Computed values

Bi2S3, freestanding sheet by DFT-LDA -> electron affinity χ 5.54 eV
ZnSiO3 [Ibam], +1.5% [100] uniaxial strain by HSE06@PBE -> calculated lowest direct band-gap energy E_dir 5.617 eV
Bi5SbSeTe8, freestanding sheet, biaxial strain ε∥ = -2% by revPBE+D3(BJ) -> CBM effective mass 0.11 m_0
PtNiGeSi [Pm] by PET-OMat-S (machine-learned potential) -> bulk modulus K 146 GPa
MgZnO2 [Pmc21] by DFT (PBE) -> a 3.305 angstrom, lattice constant b 5.677 angstrom, unit-cell edge length c 5.233 angstrom, ρ 4.116 g/cc, average nearest-neighbor distance 1.988 angstrom
TiSiO4 [Cmmm] by SevenNet-l3i5+D3(BJ) (machine-learned potential) -> V/N 9.2 A^3/atom
HgCd3S3Te [Cm] by HSEsol -> calculated bandgap 0.86 eV
La2MnTiS6 [Fm-3m] by r2SCAN meta-GGA -> total magnetic moment per atom 0.47 μ_B/atom
In2AlAs2Sb [Imm2], +2% uniaxial strain along [001] by TASK -> calculated bandgap 1.08 eV
Pb2TiHfO6 [Amm2], at a pressure of 6 GPa by DFT (PBEsol) -> hole eff. mass (directional harmonic avg.) 0.498 m_0
YInSc5N7 [Cm], +2% biaxial strain in the (001) plane by DFT (PBE) -> elastic strain energy 10.79 meV/atom, average of the two in-plane principal stresses (tension taken as positive) 6.751 GPa
TiS [P63/mmc], +1.5% [11-20] uniaxial strain by DFT (PBE) -> density of states N(E) averaged over approximately EF ± 0.2 eV 0.614 states/eV per atom, elastic strain energy 1.423 meV/atom, tension-positive uniaxial stress 2.142 GPa
Ni2SiAl [P4/mmm], at the lattice parameters of Ni2GaAl by PW91 -> density of states N(E) averaged over approximately EF ± 0.2 eV 0.292 states/eV per atom, average Fermi velocity 7.711 10⁵ m/s, maximum local spin moment 0.000 Bohr magnetons
Si2CO6 [C222] by r²SCANh -> calculated bandgap 7.54 eV
Ca3Hf3Sn2C2 [P-4m2] by WC (remark: doubtful: it includes the strain energy of another functional's geometry) -> formation energy -0.38 eV per atom
Mo [Im-3m] by rSCAN -> elastic stiffness c44 102.4 GPa, νH 0.304, longitudinal wave speed cL in a polycrystal 6.553 km/s, transverse sound velocity vt of the polycrystalline aggregate 3.478 km/s, θD from the mean sound velocity 462.6 K [expt.: C44 = 108.9 GPa (bcc, single crystal, listed beside 0 K calculations), Poisson's ratio = 0.31 (polycrystal, 295 K), longitudinal speed of sound = 6.29 km/s (293 K), transverse speed of sound = 3.35 km/s (polycrystal, 295 K), Debye temperature = 375 K (calorimetric, fit at T near theta/2)]
Ge2SSe, sheet by HSE06@PBE -> ionisation energy 5.08 eV
Tl2Ga2SSe3 [P3m1], at 1 GPa by PBE+D3(BJ) -> relative volume variation -3.095 %
InSbSeTe2 [R3m] by PBE+D3(BJ) -> formation energy -0.25 eV per atom
Rb2PtC2 [P-3m1] by SevenNet-0 (machine-learned potential) -> elastic stiffness c44 4.53 GPa, νH 0.315
matlockite PbFCl, at a pressure of 1 GPa by r2SCAN meta-GGA -> relative volume variation -1.695 %
HfZrN2 [P4/mmm] by DFT-LDA -> V/N 11.3 A^3/atom
AgCu2Ge [Pm], -4.5% axial strain along [010] at fixed cross-section by RPBE -> calculated bandgap 0.00 eV
CuPt-ordered GaAlAs2, +1.5% [1-100] uniaxial strain by GFN1-xTB (tight binding) (remark: without LO-TO splitting) -> highest phonon wavenumber at q = 0 (without LO–TO splitting) 321 cm^-1